Calculated properties

DFT (PBE) gives zinc-blende CSi a volume of 10.5 Å³/atom. In experiments on it, the volume is 10.35 Å³/atom (diffraction). PET-OMAD-S (machine-learned potential) gives MgAgAs-type AuScSn a volume of 22.0 Å³/atom. When it is measured, the volume is 22.04 Å³/atom (diffraction). PET-OMAD-S+D3(BJ) (machine-learned potential) gives wurtzite ZnO [P63mc] (+2% uniaxial strain along [0001]) a volume of 11.7 Å³/atom. Measurements on unstrained ZnO (P63mc) find a volume of 11.90 Å³/atom (298 K, diffraction). PET-MAD-S 1.6 (machine-learned potential) gives BeSnS2 [P3m1] a volume of 23.4 Å³/atom. PBE+D3(BJ) predicts that rock-salt BaTe [Fm-3m] (+0.75% axial strain in the [110] direction) has a volume of 42.4 Å³/atom. Measurements on unstrained BaTe (Fm-3m) find a volume of 42.62 Å³/atom (diffraction). DFT-LDA predicts that B1 SSr (biaxially strained by +3% in the (111) plane) has a volume of 26.6 Å³/atom. When unstrained SSr (Fm-3m) is measured, the volume is 27.27 Å³/atom (diffraction). non-SCC DFTB (tight binding) gives c-BN (at a pressure of 5 GPa) a volume of 6.2 Å³/atom. Experimentally, BN (F-43m) at ambient pressure has a volume of 5.91 Å³/atom (diffraction). r2SCAN meta-GGA gives rock-salt CaS [Fm-3m] a volume of 23.2 Å³/atom. When it is measured, the volume is 23.03 Å³/atom (diffraction).